zinc blende gallium(III) arsenide | PBE+D4 | volume per atom: 22.9 A^3/atom; vs lab value: volume 22.59 Å³/atom (diffraction)
Zn2GeP2Cl2 (C2) | MACE-MPA-0+D3(BJ) (machine-learned potential) | volume per atom: 23.0 A^3/atom
caesium cadmium bromide (CsCdBr3) (P6_3/mmc) | PET-MAD-S 1.6 (machine-learned potential) | volume per atom: 35.1 A^3/atom; vs lab value: CsCdBr3 (P63mc): volume 34.87 Å³/atom (293 K, diffraction)
Sn2Si4C5Ge (Cm) | r2SCAN meta-GGA | volume per atom: 13.6 A^3/atom
CrCuF4 (Cmmm) | SevenNet-l3i5 (machine-learned potential) | volume per atom: 13.2 A^3/atom
WMo2S3Se3 (Cm) | MACE-MPA-0+D3(BJ) (machine-learned potential) | volume per atom: 18.9 A^3/atom
zinc-blende AlP (F-43m) | SevenNet-l3i5 (machine-learned potential) | volume per atom: 20.8 A^3/atom
ordered Ge0.25Si0.75O2 (P2/m) | SevenNet-0 (machine-learned potential) | volume per atom: 8.4 A^3/atom